According to AMSET in r2SCAN with spin-orbit coupling, OSe3Zn4 in P-43m (temperature: 300, carriers: holes, doping: 19) has a mobility of holes at 300 K by AMSET of 27 cm²/(V s), a Seebeck coefficient with 10¹⁹ holes per cm³ at 300 K by AMSET of 322 μV/K and a peak power factor with holes at 300 K by AMSET of 12.7 μW/(cm K²).
According to AMSET without the carriers' screening of phonons (r2SCAN's bands fitted to HSE06's, with spin-orbit coupling), AlCuHg2Te4 in I-4 (temperature: 300, bands: hse06, carriers: holes, doping: 19) has a mobility of holes at 300 K by AMSET of 68 cm²/(V s), a mobility of holes at 300 K by AMSET along the second-best axis of 64 cm²/(V s), a share of polar phonons in the pure crystal's scattering of holes at 300 K of 96 %, a rate at which polar phonons scatter holes in the pure crystal at 300 K of 54.8 per ps, a mobility with 10¹⁹ holes per cm³ at 300 K by AMSET of 57 cm²/(V s) and a conductivity with 10¹⁹ holes per cm³ at 300 K by AMSET of 91 S/cm.
According to AMSET without the carriers' screening of phonons (r2SCAN's bands fitted to HSE06's, with spin-orbit coupling), HgTe3Zn2 in Cc has a mobility of holes at 300 K by AMSET of 66 cm²/(V s), a peak power factor with holes at 300 K by AMSET of 8.0 μW/(cm K²), a Seebeck coefficient with 10¹⁹ holes per cm³ at 300 K by AMSET of 261 μV/K, a peak figure of merit with holes at 300 K for an assumed lattice of 0.20, a mobility of holes at 300 K by AMSET along the second-best axis of 63 cm²/(V s) and a rate at which polar phonons scatter holes in the pure crystal at 300 K of 56.0 per ps.
According to AMSET without the carriers' screening of phonons (r2SCAN's bands fitted to HSE06's, with spin-orbit coupling), Cd2Te3Zn in Cc has a mobility of holes at 300 K by AMSET of 63 cm²/(V s), a peak power factor with holes at 300 K by AMSET of 7.5 μW/(cm K²), a Seebeck coefficient with 10¹⁹ holes per cm³ at 300 K by AMSET of 271 μV/K, a peak figure of merit with holes at 300 K for an assumed lattice of 0.19, a mobility of holes at 300 K by AMSET along the second-best axis of 64 cm²/(V s) and a rate at which polar phonons scatter holes in the pure crystal at 300 K of 52.8 per ps.
According to AMSET without the carriers' screening of phonons (r2SCAN's bands fitted to HSE06's, with spin-orbit coupling), Cd4HgTe5 in R3m has a mobility of holes at 300 K by AMSET of 70 cm²/(V s), a peak power factor with holes at 300 K by AMSET of 4.3 μW/(cm K²), a Seebeck coefficient with 10¹⁹ holes per cm³ at 300 K by AMSET of 223 μV/K, a peak figure of merit with holes at 300 K for an assumed lattice of 0.11, a mobility of holes at 300 K by AMSET along the second-best axis of 99 cm²/(V s) and a rate at which polar phonons scatter holes in the pure crystal at 300 K of 56.0 per ps.
At the AMSET without the carriers' screening of phonons (r2SCAN's bands fitted to HSE06's, with spin-orbit coupling) level, MgAl2GeN4 in I-42m shows a mobility of holes at 300 K by AMSET of 34 cm²/(V s), a peak power factor with holes at 300 K by AMSET of 24.7 μW/(cm K²), a Seebeck coefficient with 10¹⁹ holes per cm³ at 300 K by AMSET of 505 μV/K, a peak figure of merit with holes at 300 K for an assumed lattice of 0.56, a mobility of holes at 300 K by AMSET along the second-best axis of 34 cm²/(V s) and a rate at which polar phonons scatter holes in the pure crystal at 300 K of 12.8 per ps.
At the AMSET without the carriers' screening of phonons (r2SCAN's bands fitted to HSE06's, with spin-orbit coupling) level, beta-AgGaO2 (temperature: 300, bands: hse06, carriers: holes, doping: 19) shows a mobility of holes at 300 K by AMSET of 1 cm²/(V s), a mobility of holes at 300 K by AMSET along the second-best axis of 1 cm²/(V s), a share of polar phonons in the pure crystal's scattering of holes at 300 K of 57 %, a rate at which polar phonons scatter holes in the pure crystal at 300 K of 225.9 per ps, a mobility with 10¹⁹ holes per cm³ at 300 K by AMSET of 1 cm²/(V s) and a conductivity with 10¹⁹ holes per cm³ at 300 K by AMSET of 1 S/cm.
According to AMSET in r2SCAN with spin-orbit coupling, AgAlCd2Se4 in I-42m (temperature: 300, carriers: holes, doping: 19) has a mobility of holes at 300 K by AMSET of 10 cm²/(V s), a Seebeck coefficient with 10¹⁹ holes per cm³ at 300 K by AMSET of 376 μV/K and a peak power factor with holes at 300 K by AMSET of 14.8 μW/(cm K²).
According to AMSET without the carriers' screening of phonons (r2SCAN's bands fitted to HSE06's, with spin-orbit coupling), chalcopyrite AgGaTe2 has a mobility of holes at 300 K by AMSET of 201 cm²/(V s), a peak power factor with holes at 300 K by AMSET of 10.3 μW/(cm K²), a Seebeck coefficient with 10¹⁹ holes per cm³ at 300 K by AMSET of 204 μV/K, a peak figure of merit with holes at 300 K for an assumed lattice of 0.19, a mobility of holes at 300 K by AMSET along the second-best axis of 149 cm²/(V s) and a rate at which polar phonons scatter holes in the pure crystal at 300 K of 22.4 per ps. In the lab, it shows a hole mobility of 87 cm²/(V s) (1.1e+16 carriers per cm³, 295 K, Hall mobility).
According to AMSET without the carriers' screening of phonons (r2SCAN's bands fitted to HSE06's, with spin-orbit coupling), Ga2MgN2 in R-3m has a mobility of holes at 300 K by AMSET of 130 cm²/(V s), a peak power factor with holes at 300 K by AMSET of 16.8 μW/(cm K²), a Seebeck coefficient with 10¹⁹ holes per cm³ at 300 K by AMSET of 358 μV/K, a peak figure of merit with holes at 300 K for an assumed lattice of 0.46, a mobility of holes at 300 K by AMSET along the second-best axis of 9 cm²/(V s) and a rate at which polar phonons scatter holes in the pure crystal at 300 K of 16.9 per ps.
At the AMSET without the carriers' screening of phonons (r2SCAN's bands fitted to HSE06's, with spin-orbit coupling) level, CdMgSe2 in P-4m2 shows a mobility of holes at 300 K by AMSET of 15 cm²/(V s), a peak power factor with holes at 300 K by AMSET of 5.0 μW/(cm K²), a Seebeck coefficient with 10¹⁹ holes per cm³ at 300 K by AMSET of 326 μV/K, a peak figure of merit with holes at 300 K for an assumed lattice of 0.13, a mobility of holes at 300 K by AMSET along the second-best axis of 17 cm²/(V s) and a rate at which polar phonons scatter holes in the pure crystal at 300 K of 106.6 per ps.
At the AMSET (r2SCAN's bands fitted to HSE06's, with spin-orbit coupling) level, chalcopyrite GeMgP2 (temperature: 300, bands: hse06, carriers: holes, doping: 19) shows a mobility of holes at 300 K by AMSET of 286 cm²/(V s), a mobility of holes at 300 K by AMSET along the second-best axis of 194 cm²/(V s), a share of polar phonons in the pure crystal's scattering of holes at 300 K of 92 %, a rate at which polar phonons scatter holes in the pure crystal at 300 K of 12.3 per ps, a mobility with 10¹⁹ holes per cm³ at 300 K by AMSET of 113 cm²/(V s) and a conductivity with 10¹⁹ holes per cm³ at 300 K by AMSET of 181 S/cm.